{"formula": "BaAg2SiS4", "sg": "I222", "lab value": "BaAg2SiS4 (I-42m): band gap 2.32 eV (powder, diffuse reflectance)", "xc": "G0W0 with spin-orbit coupling", "calculated band gap [eV]": 2.1}
{"formula": "Lu2SrO4", "sg": "Cmcm, #63", "case": "(1 3 0) surface plane", "xc": "r²SCAN", "surface energy per unit area [J/m²]": 1.0}
{"formula": "Ag3MgBa4", "sg": "Pmm2, #25", "xc": "r²SCAN", "density ρ [g/cm3]": 4.82, "formation energy ΔE_cp relative to the most competing phases [meV atom⁻¹]": 27, "density of states at the Fermi level [per eV per atom]": 0.74}
{"formula": "InScSe3", "sg": "Fddd, #70", "xc": "the study of doping limits (r²SCAN, against HSE06's band edges)", "p-type pinning energy relative to the VBM [eV]": 0.50, "E_C − E_F at the n-type doping limit [eV]": 0.02, "larger of the n-type and p-type doping limits [eV]": 0.50}
{"formula": "ScCo6As4", "sg": "P-6m2", "case": "(20-21) surface", "xc": "RPBE", "adsorption energy of atomic nitrogen at the GGA-RPBE level [eV]": -0.65}
{"formula": "sulvanite-type VCu3Se4", "xc": "r²SCAN", "density ρ [g/cm3]": 5.33, "formation energy ΔE_cp relative to the most competing phases [meV atom⁻¹]": -124, "atomisation energy per atom [eV/atom]": 3.89}
{"formula": "Nb2B", "sg": "I4/mcm, #140", "case": "(1 0 0) surface plane", "xc": "r²SCAN", "E_vac − E_F [eV]": 4.1}
{"formula": "InCoFe3", "sg": "Cm, #8", "xc": "r²SCAN", "total magnetic moment per atom [μ_B/atom]": 2.0}